Simulation summary

Crystal & Symmetry & Case & Functional & Remark & Average volume per atom [Å^3/atom] & lab value \\
\hline
AsAuCs$_{2}$I$_{6}$ & P4/mmm & - & MACE-MPA-0 (machine-learned potential) & - & 42.8 & - \\
Pb4SSeTe2 & C2 & - & PET-OMat-S (machine-learned potential) & - & 32.5 & - \\
CNbTa & P3m1 & +3% biaxial strain in the (10-10) plane & DFT-PBEsol & - & 14.2 & - \\
GaIn$_{2}$N$_{3}$ & Cm & - & DFT-PBEsol & - & 14.0 & - \\
dicobalt silicide & P6$_{3}$/mmc & at 4 GPa & GFN1-xTB (tight binding) & - & 10.7 & Co2Si (Pnma) at ambient pressure: volume = 10.89 Å³/atom (diffraction) \\
SeSnTe$_{4}$Zn$_{4}$ & R3m & - & DFT (LDA) & - & 24.6 & - \\
Mn$_{2}$SSe & R$\bar{3}$m & +3.6% biaxial strain in the (11-20) plane & DFT-PBEsol & not the ground state & 17.1 & - \\
RuPtAg2Al8 & C2 & - & revPBE & - & 17.0 & - \\
In$_{5}$Pb$_{3}$ & C222 & - & DFT (LDA) & - & 26.5 & - \\
AlB$_{5}$N$_{5}$Sb & Cm & - & r2SCAN+rVV10 & - & 13.5 & - \\
Mg$_{2}$Te$_{5}$Zn$_{3}$ & Imm2 & - & DFT-PBEsol & - & 29.9 & - \\
perovskite FeO$_{3}$Ti & Pnma & - & DFT-PBEsol & not the ground state & 9.8 & FeO3Ti (R-3): volume = 10.53 Å³/atom (diffraction) \\
Ge$_{2}$SbTe$_{5}$Y & P3m1 & -1.5% biaxial strain in the (0001) plane & rev-vdW-DF2 & - & 29.7 & - \\
TiVFe2 & P4/mmm & - & MACE-MPA-0 (machine-learned potential) & - & 12.4 & - \\
Cd$_{4}$Mg$_{2}$S$_{3}$Se$_{3}$ & P3m1 & - & BLYP & - & 28.4 & - \\
Ba2SmPaO6 & Fm-3m & - & DFT-PBEsol & - & 17.2 & - \\
O$_{6}$SnSr$_{2}$Ti & P4/mmm & - & DFT-PBE & - & 13.1 & - \\
C$_{5}$Hf$_{3}$Zr$_{2}$ & C2/m & +1.6% uniaxial strain along [001] & DFT-PBE & - & 12.9 & - \\
Cu$_{2}$KO$_{3}$Rb & R$\bar{3}$m & at 3 GPa & DFT-PBE & - & 21.5 & - \\
Ga3AlAs4 & R3m & +4.5% uniaxial strain along [1-100] & PET-OMat-S (machine-learned potential) & - & 24.4 & - \\
As$_{2}$Ga$_{3}$N & P3m1 & - & DFT-PBE & - & 19.6 & - \\
MgPbSSe & R3m & at 6 GPa & DFT-PBE & - & 25.0 & - \\
Mg2TiZrO6 & R3 & - & DFT-PBEsol & - & 10.8 & - \\
TaV$_{2}$ Laves phase & Fd$\bar{3}$m & - & DFT-PBE & - & 15.2 & volume = 15.29 Å³/atom (diffraction) \\